First-principles data

Li3NiCoMnO6 in C2
functional: AM05
volume: 8.3 Å³ per atom

Na2Zn3(SeO3)4 in C2/c
functional: r2SCAN+rVV10
volume: 13.7 Å³ per atom
experimental value: volume 14.16 Å³/atom (293 K, diffraction)

Nb3Se5Cl7 in P2_1/m
functional: revPBE+D3
volume: 23.5 Å³ per atom
experimental value: volume 24.81 Å³/atom (diffraction)

beta1-trinickel silicide
functional: MS2
volume: 10.3 Å³ per atom

TlCr5Se8 in C2/m
functional: r2SCAN+D3
remark: D3 may have made this false
volume: 21.3 Å³ per atom
experimental value: volume 20.76 Å³/atom (diffraction)

K2FeGe3Se8 in P21
functional: GGA-PBEsol
volume: 27.8 Å³ per atom
experimental value: volume 28.22 Å³/atom (153 K, diffraction)

monoclinic TaNi3
functional: MACE-MPA-0 (a learned potential that was trained on PBE), at its own relaxed structure and not DFT's
volume: 12.4 Å³ per atom
experimental value: TaNi3 (Pmmn): volume 12.34 Å³/atom (diffraction)

rock-salt CsF in Fm-3m
functional: revPBE+D3
volume: 29.1 Å³ per atom
experimental value: volume 27.11 Å³/atom (diffraction)

perovskite dysprosium ferrite
functional: r2SCAN0
volume: 11.1 Å³ per atom
experimental value: volume 11.31 Å³/atom (293 K, diffraction)

Ti4Ni2O in Fd-3m
functional: vdW-DF-cx
volume: 12.6 Å³ per atom
experimental value: volume 12.98 Å³/atom (diffraction)

titanite-type CaSi2O5
functional: rVV10
volume: 10.4 Å³ per atom
experimental value: volume 10.00 Å³/atom (diffraction)

cotunnite (PbCl2) in Pnma
functional: HSEsol
volume: 25.8 Å³ per atom
experimental value: volume 25.91 Å³/atom (diffraction)

bismuth oxyselenide in I4/mmm
functional: r2SCAN+D4
volume: 18.4 Å³ per atom
experimental value: volume 18.49 Å³/atom (diffraction)

ThSi2-type uranium disilicide
functional: HSEsol
volume: 18.4 Å³ per atom
experimental value: volume 18.14 Å³/atom (diffraction)

europium hexaboride in Pm-3m
functional: PBE+D3
volume: 10.0 Å³ per atom
experimental value: volume 10.51 Å³/atom (diffraction)

IrSn2 in Fm-3m
functional: optB88-vdW
volume: 22.3 Å³ per atom
experimental value: volume 21.22 Å³/atom (diffraction)

rock-salt NaBr in Fm-3m
functional: BLYP
volume: 28.7 Å³ per atom
experimental value: volume 26.64 Å³/atom (diffraction)

garnet-type Co3Al2Si3O12
functional: r²SCAN
volume: 9.4 Å³ per atom
experimental value: volume 9.40 Å³/atom (diffraction)

olivine-type lithium magnesium orthophosphate
functional: GGA-PBEsol
volume: 10.0 Å³ per atom
experimental value: volume 10.05 Å³/atom (diffraction)

sodium octaborate in P2_1/c
functional: HSEsol
volume: 10.5 Å³ per atom
experimental value: volume 10.47 Å³/atom (diffraction)

Cs3Bi2Br9 in P-3m1
functional: revPBE+D3
volume: 39.7 Å³ per atom
experimental value: volume 38.79 Å³/atom (diffraction)

barium copper sulfide fluoride in P4/nmm
functional: vdW-DF2
volume: 20.9 Å³ per atom

zircon-type dysprosium orthovanadate
functional: revPBE+D3
volume: 13.4 Å³ per atom
experimental value: volume 13.34 Å³/atom (diffraction)

Re2P in Pnma
functional: MS2
volume: 13.4 Å³ per atom
experimental value: volume 13.62 Å³/atom (diffraction)

zircon-type lutetium vanadate
functional: r2SCAN+rVV10
volume: 12.6 Å³ per atom
experimental value: volume 12.80 Å³/atom (298 K, diffraction)

alpha-Sm in R-3m
functional: r2SCAN0
volume: 35.9 Å³ per atom
experimental value: volume 33.12 Å³/atom (diffraction)

K2NiF4-type Ba2ZrS4
functional: HSEsol
volume: 27.1 Å³ per atom

lead bromide fluoride in P4/nmm
functional: r2SCAN+D3
volume: 22.1 Å³ per atom
experimental value: volume 22.10 Å³/atom (diffraction)

cubic Laves phase SmRh2
functional: optB88-vdW
volume: 18.3 Å³ per atom
experimental value: volume 17.86 Å³/atom (diffraction)

potassium triborate in P2_1/c
functional: HSE
volume: 12.3 Å³ per atom

CsTmZnTe3 in Cmcm
functional: GGA-PBEsol
volume: 34.4 Å³ per atom
experimental value: volume 34.86 Å³/atom (153 K, diffraction)

potassium trihydrogen selenite in Pbcn
functional: rVV10
volume: 13.1 Å³ per atom